DFT results

## NiSi2 (Fm-3m), +1.5% biaxial strain in the (111) plane
r2SCAN meta-GGA results
volume: 13.3 Å³/atom
expt.: unstrained NiSi2 (Fm-3m): volume = 13.17 Å³/atom (diffraction)

## Ca2CdGe (Fmmm)
PET-OMat-S (machine-learned potential) results
volume: 25.8 Å³/atom